Simulation summary

1. BaMgF4 (Cmcm), +1% uniaxial strain along [010]: TM calculated direct band gap 6.954 eV [measured: unstrained BaMgF4 (Cmc21): optical gap = 9.5 eV (absorption onset from transmission and excitation spectra)]
2. AuUSb2 (No. 129): DFT (LDA) (remark: not the ground state) volume 22 Å3/atom
3. ScAuAl (P-62c): DFT-PBEsol calculated band-gap energy 0.0 eV
4. Ti2TaSe4Te2 (No. 156), +2% biaxial strain parallel to (0001), zero out-of-plane strain: rev-vdW-DF2 (remark: doubtful: the average over energy may be far from the value at the Fermi level itself, and can even change the other way) density of states within about 0.2 eV of the Fermi energy 0.858 states/eV per atom
5. CdPb2S2Se (No. 12): SOGGA (remark: doubtful: it includes the strain energy of another functional's geometry) formation enthalpy -0.5 eV per atom
6. Sn4PbCa (No. 71): DFT-PBEsol formation enthalpy -0.3 eV per atom
7. AuF2 (No. 64): r²SCAN+D3(BJ) (remark: doubtful: a missing or small moment may come from starting with too little spin, or none) density of states within about 0.2 eV of the Fermi energy 0.450 states/eV per atom
8. C6H6In2F2O4 (P-1): r²SCAN+D3(BJ) calculated band-gap energy 3.6 eV
9. RuLi4O4 (No. 87): DFT-PBEsol formation enthalpy -1.6 eV per atom
10. Ga2SiO5 (No. 62): MACE-MPA-0 (machine-learned potential) bulk modulus B 126 GPa
11. In2TiF6 (P-3m1), +2.4% uniaxial strain along [1-100]: HSE06+BSE lowest direct exciton binding energy 1.030 eV, photon energy of the first optically allowed exciton resonance 3.009 eV, n(589 nm) with excitonic effects 2.159
12. GaCd2LiTe4 (No. 82): MGGAC calculated direct band gap 2.307 eV
13. CrTi6Sb2 (No. 38), +2% axial strain along [001] at fixed cross-section: MACE-MPA-0 (machine-learned potential) (remark: doubtful: it relaxed to a cell whose proportions differ from the given one's by over 8%) strain energy 3.620 meV/atom, longitudinal stress in uniaxial tension (+) or compression (−) 3.229 GPa
14. InPt4La (No. 65): MS0 formation enthalpy -0.8 eV per atom
15. CuHgO (No. 11): DFT-HSE06 calculated band-gap energy 0.8 eV
16. Ni2NbSi (No. 225): vdW-DF2 density of states within about 0.2 eV of the Fermi energy 0.544 states/eV per atom, Fermi velocity averaged over the Fermi surface 4.266 10⁵ m/s
17. Fe7Ti6 (No. 166): DFT-PBEsol formation enthalpy -0.3 eV per atom
18. AgLaO3 (No. 40): DFT-PBEsol G_VRH 48.96 GPa, Hill-averaged Young's modulus 128.1 GPa, ν_VRH 0.308, polycrystalline longitudinal sound velocity 5.142 km/s, S-wave velocity of the polycrystalline material 2.707 km/s
19. Mg7Bi2 (P-31m): DFT-HSE06 calculated band-gap energy 0.0 eV
20. CuCo2Hf4 (No. 166), -2.4% uniaxial strain parallel to [0001]: DFT-PBEsol volume 17 Å3/atom
21. Sr4N2HCl (R-3m): MGGAC effective mass of electrons 0.82 m_e
22. Al3AgCd4 (No. 123): DFT-PBEsol volume 19 Å3/atom
23. Ge4SPoTe2 (Fmm2), +0.8% biaxial strain in the (001) plane: DFT-HSE06 (remark: doubtful: the cell may not be fully relaxed) calculated band-gap energy 0.5 eV
24. Co6Rh3AgRu4 (No. 6): DFT-PBEsol crystallographic density Dx 11.05 g/cm3, average nearest-neighbor distance 2.519 angstrom, a 4.560 angstrom, lattice parameter b 2.631 angstrom, cell length c 14.80 angstrom, lattice parameter β (conventional cell) 95.92 degrees